DFT results

1. B2 TiPd [Pm-3m]: PBE mean atomic volume 16.0 Å³ per atom [experiment: volume 16.08 Å³/atom (diffraction)]
2. CdZn3O4 [I-42m]: MACE-MPA-0 (machine-learned potential) mean atomic volume 13.4 Å³ per atom
3. MoFeAl6 [C2/m], -2.4% biaxial strain in the (100) plane: MACE-MPA-0 (machine-learned potential) mean atomic volume 13.6 Å³ per atom
4. Mg2CdZnTe4 [P1]: PBE mean atomic volume 33.6 Å³ per atom